Within vdW-DF-C09, the (001) surface of ZrTiO4 in P2/c (5.2 Å film) is found to have a calculated Eg (direct) of 2.955 eV. In the lab, bulk ZrTiO4 (alloy, Pbcn) shows a band gap of 3.65 eV (diffuse reflectance at room temperature).

Within LDA, a freestanding sheet of Ge₂SSe in Pmc2₁, No. 26 (3 layers thick) is found to have a calculated Eg (direct) of 1.006 eV. Experiment gives bulk Ge2SSe (alloy, Pnma) a smallest direct gap of 1.38 eV (polarised absorption and photoreflectance).

The (100) surface of YNbO₄ in P2₁, No. 4 (5.1 Å slab) was studied in HSE06+D3(BJ)-ATM, where its calculated Eg (direct) equals 4.310 eV. Experiment gives bulk YNbO4 (monoclinic fergusonite, C2/c) a band gap of 4.56 eV (powder, 300 K, diffuse reflectance).

A sheet of 3R-MoS2 in R3m (3 layers) was studied in PBEsol, where its calculated Eg (direct) equals 1.509 eV.